Computed values

| Formula | Space group | Method | Volume [Å³/atom] | experiment |
|---|---|---|---|---|
| BaNd2CuO5 | P4/mbm | DFT-HSE06 | 14.6 | volume = 14.52 Å³/atom (diffraction) |